First-principles data

formula  symmetry  case  method  remark  result  experiment
SrSnO<sub>2</sub>  Cmc2<sub>1</sub>, no. 36  -  DFT (LDA)  -  computed E<sub>g</sub> (direct) 0.892 eV  -
TaNbO<sub>5</sub>  Pm, no. 6  -  DFT-PBEsol  -  lowest zone-centre optic mode frequency (negative when imaginary) -164.4 cm-1  -
YGaN2  P3m1  on the lattice of InGaN2  SevenNet-l3i5 (machine-learned potential)  -  stiffness matrix element C11 217.6 GPa; stiffness matrix element C12 119.8 GPa; stiffness matrix element C13 146.9 GPa; stiffness matrix element C33 262.2 GPa; stiffness matrix element C44 -2.45 GPa  -
CuGaOSe  R3m, no. 160  at 1.5 GPa  DFT-PBEsol  -  density of states within about 0.2 eV of the Fermi energy 0.389 states/eV per atom; Fermi velocity averaged over the Fermi surface 3.054 10⁵ m/s  -
CoC2N2S2  -  sheet, +6% uniaxial strain in its plane, at right angles to a shortest lattice vector  DFT-r2SCAN  -  largest on-site spin moment 2.557 μ_B  -
LiBiO<sub>3</sub>  R3c, no. 161  on the lattice of LiNbO3  DFT-PBEsol  without LO-TO splitting  highest phonon wavenumber at q = 0 (without LO–TO splitting) 668 cm-1  -
6H-SiC  P6<sub>3</sub>mc, no. 186  -  PBE+D2  doubtful: it includes the strain energy of another functional's geometry  energy difference ΔE with respect to the P63/mmc phase -620.8 meV/atom  -
ordered In<sub>0.8</sub>Ga<sub>0.2</sub>As  I-4m2, no. 119  -  DFT-PBE  -  lowest zone-centre optic mode frequency (negative when imaginary) 42.29 cm-1  -
Cs<sub>2</sub>CuF<sub>4</sub>  I4/mmm, no. 139  at 2 GPa  DFT-PBEsol  -  a 4.194 angstrom; unit-cell parameter c 13.93 angstrom; density 5.496 g/cm³; average nearest-neighbour interatomic distance 2.267 angstrom; average distance from the Cu site to its 6 nearest neighbors 2.042 angstrom  Cs2CuF4 (K2NiF4 type, I4/mmm) at ambient pressure: a = 4.403, c = 14.032 Å (diffraction)
Cd<sub>2</sub>ZnO<sub>3</sub>  Imm2, no. 44  -  DFT-r2SCAN  doubtful: the gap is so narrow that the bands may be inverted  hole effective mass (harmonic mean over directions) 0.174 m_0  -
SrLaGaO4  I4mm  -  DFT-PBEsol  without LO-TO splitting  highest phonon wavenumber at q = 0 (without LO–TO splitting) 648 cm-1  SrLaGaO4 (alloy, I4/mmm): highest zone-centre phonon 663.2 cm⁻¹ (300 K, infrared reflectance fit)
Fe<sub>3</sub>Cu<sub>2</sub>Zn<sub>8</sub>  I-42m, no. 121  -  DFT-PBE  -  largest on-site spin moment 2.450 μ_B  -
ReSSe  P-3m1, no. 164  +2% biaxial strain in the (0001) plane  PBE+D3(BJ)  -  V/N 18 Å³/atom  -
CsAlO<sub>2</sub>  Fd-3m, no. 227  -  PET-OMat-S (machine-learned potential)  -  V/N 17 Å³/atom  volume 16.60 Å³/atom (diffraction)
CsHg<sub>4</sub>As<sub>3</sub>  P4/mmm, no. 123  -  DFT-PBE  -  lowest zone-centre optic mode frequency (negative when imaginary) 16.49 cm-1  -
cubic SnO<sub>2</sub>  Pa-3, no. 205  at 4 GPa  DFT-PBE  -  CBM effective mass 0.14 m_0  SnO2 (P42/mnm) at ambient pressure: electron mass 0.3 m_e (density-of-states)
Hg5Se4Te  I-4m2  +1% uniaxial strain along [100]  DFT-PBEsol  -  V/N 30 Å³/atom  -
Sc<sub>2</sub>InN<sub>3</sub>  I4/mmm, no. 139  -2.25% uniaxial strain along [001], other dimensions held  rSCAN  -  computed band-gap energy 1.0 eV  -
CaCdFe<sub>4</sub>O<sub>8</sub>  R3m, no. 160  on the lattice of CaZnFe4O8  PBE+U  -  computed band-gap energy 1.1 eV  -
ordered In<sub>0.5</sub>Ga<sub>0.5</sub>S  -  sheet, on the lattice of InGaSe2  MS2  -  computed band-gap energy 1.5 eV  -
NiAs-type CrTe  -  -  DFT-PBEsol  -  magnetization M 1.7 Bohr magnetons per atom  saturation moment per atom 1.2 μB (extrapolated to 0 K)
RuCoPdNi  Pmmm, no. 47  -  DFT-PBE  -  longest Ni–neighbour distance in the first coordination sphere 2.709 angstrom  -
Sn<sub>3</sub>PtSe<sub>8</sub>  P-3m1, no. 164  -0.8% biaxial strain in the (0001) plane  r²SCAN+rVV10  -  lattice strain Δd/d<sub>0</sub> of the (0001) planes 0.982 %  -
Sn<sub>2</sub>GePb  Pmm2, no. 25  -  DFT-PBE  -  lowest zone-centre optic mode frequency (negative when imaginary) 31.24 cm-1  -